| compound | space group | system | functional | remark | result | experiment |
|---|---|---|---|---|---|---|
| ordered Hg0.5Zn0.5S | R3m, #160 | - | Stillinger-Weber (force field) | - | atomic volume 22 A^3/atom | - |
| Ag2ZnSiSe4 | I-4, #82 | - | DFT (PBEsol) | - | hole eff. mass (directional harmonic avg.) 0.278 m_0; G_Hill 17.46 GPa; polycrystalline Young's modulus (Hill) 47.87 GPa; C11 81.13 GPa; C12 55.16 GPa | - |
| La2FeNiGa4 | Amm2, #38 | biaxial ε_∥ = +3.6%, (001) plane | WC | - | average DOS within approximately ±0.2 eV of the Fermi level 0.759 states/eV per atom; spin polarization near the Fermi level -2.58 %; largest atomic spin magnetic moment 2.026 Bohr magnetons | - |
| CLYC (Cs2LiYCl6) | - | - | DFT (r2SCAN) | - | atomic volume 29 A^3/atom | volume = 28.82 Å³/atom (diffraction) |
| Fe4PbSi3 | R3, #146 | - | DFT (PBE) | - | magnetic moment per atom 0.5 μ_B/atom | - |
| Cs2SnCdCl6 | P4/mmm, #123 | lattice parameters set to Cs2SnGeCl6 values | PBEsol+D3(BJ) | - | calculated E_g 0.0 eV | - |
| SiC | P3m1, #156 | - | GFN1-xTB (tight binding) | doubtful: it relaxed to a cell whose proportions differ from the given one's by over 8% | average DOS within approximately ±0.2 eV of the Fermi level 0.204 states/eV per atom | - |
| NaLaZr2O6 | Imm2 | +1.8% shear strain between [010] and [001] | revPBE | - | calculated smallest valence-to-conduction band gap at the same k-point 3.756 eV | - |
| LiSnO3 | P4mm, #99 | - | DFT (PBEsol) | - | atomic volume 13 A^3/atom | - |
| GaY2BN4 | Pmm2, #25 | - | DFT (LDA) | - | calculated smallest valence-to-conduction band gap at the same k-point 0.382 eV | - |
| Ti2ZrMoS8 | C2/m, #12 | - | DFT (PBE) | doubtful: it includes the strain energy of another functional's geometry | formation energy per atom -1.1 eV atom⁻¹ | - |
| cubic AlSb | - | - | PBE0@PBE | - | calculated smallest valence-to-conduction band gap at the same k-point 2.877 eV | smallest direct gap = 2.3 eV (300 K) |
| VMnAg5 | Cm, #8 | - | DFT (PBEsol) | not the ground state | magnetic moment per atom 0.9 μ_B/atom | - |
| CsCl-type RuAl | - | - | DFT (PBE) | - | C44 125.9 GPa; Hill-averaged Poisson ratio 0.279; longitudinal wave velocity of the polycrystalline aggregate 6.655 km/s; aggregate shear-wave velocity V_S 3.687 km/s; θ_D^el 513.0 K | Poisson's ratio = 0.28 (polycrystal, experimental column of Table 8) |
| BeSnCTe | I212121, #24 | at p = 3 GPa | DFT (r2SCAN) | - | distance from Te to its farthest first-shell neighbor 2.733 angstrom; relative volume change -3.509 % | - |
| CdHgAsI | R3m, #160 | - | DFT (PBE) | - | mass per unit volume 6.041 g/cc; average distance from each atom to its closest neighbor 2.724 angstrom; lattice constant a 4.593 angstrom; c-axis length 23.24 angstrom; average distance from the I site to its 4 nearest neighbors 3.175 angstrom | - |